L10 PtPd / CHGNet 0.3.0 (machine-learned potential) / atomic volume 15.6 Å³ per atom
ordered In0.25Al0.75As (Pm), at a pressure of 0.5 GPa / HSE06@PBE / calculated bandgap 1.91 eV
CuAu-ordered AlGaN2 (P-4m2) / PBE+D3(BJ) / atomic volume 11.0 Å³ per atom
CdF2 (cadmium difluoride) (P42/mnm), +2.4% (001) biaxial strain, out-of-plane dimension fixed / PBEsol / average nearest-neighbor distance 2.265 angstrom / shortest Cd–neighbor distance in the first coordination shell 2.265 angstrom / distance from cadmium to the furthest atom in its first coordination sphere 2.279 angstrom
ordered Ga0.6Al0.4As (R3m) / PBEsol / atomic volume 22.8 Å³ per atom
silver lithium fluoride AgLi2F3 (Immm), at a pressure of 4.5 GPa / PBE+D4 / atomic volume 10.5 Å³ per atom
MnRuPtPd (Pmmm) / PBE (remark: not the ground state) / atomic volume 14.4 Å³ per atom
ordered Sn0.5Si0.5O2 (P2) / LDA (remark: doubtful) / directionally averaged hole effective mass (harmonic mean) 5.252 m0
antiperovskite GaCr3N / RPBE / atomic volume 11.4 Å³ per atom
Ga (Cmce) / r²SCAN+D3(BJ) / atomic volume 19.0 Å³ per atom [experiment: volume 19.59 Å³/atom (diffraction)]
SiSSe (P3m1) / PET-MAD-S 1.6+D3(BJ) (machine-learned potential) / bulk modulus B0 51 GPa
ordered HgS0.875Se0.125 (P3m1) / Stillinger-Weber (force field) / G_VRH 23.43 GPa / Hill Young's modulus EH 62.87 GPa / elastic stiffness c11 99.29 GPa / elastic stiffness c12 52.14 GPa / elastic stiffness c13 47.15 GPa / elastic stiffness c33 103.8 GPa
ordered Sr0.5Ca0.5O (R-3m), at a pressure of 4 GPa / PET-MAD-S 1.6 (machine-learned potential) / atomic volume 14.9 Å³ per atom
intermetallic TaMoW2 (Pmmm) / PET-MAD-S 1.6 (machine-learned potential) / atomic volume 16.3 Å³ per atom
ordered PbHf0.5Zr0.5O3 (P4/mmm), with the lattice vectors of Ba2HfZrO6 / HSE06 / calculated bandgap 3.47 eV
halite (common salt), ε_[001] = +1%, uniaxial / HSE06@PBE / calculated bandgap 6.46 eV [experiment: unstrained NaCl (Fm-3m): band gap 9.0 eV]
Hg2Sb2Te5 (P-3m1), -1% biaxial strain in the (0001) plane / PBE+D3(BJ) / atomic volume 29.4 Å³ per atom
ordered Sn0.5Ge0.5 (Imm2), ε_[010] = -2%, uniaxial / r2SCAN / atomic volume 28.5 Å³ per atom
beta-hafnium chloronitride, +1.5% (0001) biaxial strain, out-of-plane dimension fixed / PBE+D3(BJ) / strain energy 5.939 meV/atom / ⟨σ∥⟩ (tension positive) 3.790 GPa
calcium titanium vanadium oxide Ca2TiVO6 (P4/mmm) / LDA / density of states within about 0.2 eV of the Fermi energy 0.262 states/eV per atom / DOS spin polarization near EF 26.05 % / largest local magnetic moment (spin contribution) 0.364 μ_B
barium lead tin oxide BaPbSn2O6 (Amm2) / PBE / atomic volume 14.4 Å³ per atom
ordered InAs0.5Sb0.5 (R3m) / PBE / heat of formation -0.16 eV atom⁻¹
Si2GeO6 (C222), +2% uniaxial strain along [100] / PBE / electron band mass 0.54 m0
tantalum niobium vanadium nitride TaNbVN3 (P-6m2), ordered, space group P-6m2, 14% unlike pairs / PBE (remark: doubtful: it includes the strain energy of another functional's geometry) / heat of formation -1.09 eV atom⁻¹